BaAu2Si in No. 160 by MACE-MPA-0 (machine-learned potential) -> bulk modulus 59 GPa
HfTa2SiC4 in P3m1 by PET-OMAD-S (machine-learned potential) -> volume 13.5 Å³/atom
Ba2Cu2CoO2Se2 in No. 139 by DFT (PBEsol) (remark: without LO-TO splitting) -> top optical phonon 445 cm-1
Cd2Mn2SSe3 in No. 1, uniaxial strain ε = +2.4% along [001] by AK13 -> net moment 0.00 μB/atom
Ag3BiSe4 in No. 7 by DFT (r2SCAN) -> energy of formation -0.08 eV/atom
Ir2Pt in No. 164 by DFT (LDA) -> bulk modulus 370 GPa
Rb4BeAsP in No. 160 by DFT (PBEsol) -> calculated band gap 0.83 eV
FeCoPtAu5 in No. 25 by PET-OMat-S (machine-learned potential) (remark: without LO-TO splitting) -> top optical phonon 179 cm-1
Al2Te3 in C2/c by DFT (r2SCAN) -> density of states within about 0.2 eV of the Fermi level 0.224 states/eV per atom
Cu2ZnSnS4 in No. 39 by SevenNet-l3i5 (machine-learned potential) -> energy of formation -0.40 eV/atom; vs measured: Cu2ZnSnS4 (I-4): formation enthalpy -467.6 kJ/mol
Hf2P3 in No. 63 by DFT (r2SCAN) -> volume 17.9 Å³/atom
Pt4S3Se3Te2 in Cm, +3.6% shear strain between [100] and [010] by rev-vdW-DF2 -> density of states within about 0.4 eV of the Fermi level 0.360 states/eV per atom, energy relative to the unstrained cell 4.127 meV/atom, shear stress 1.765 GPa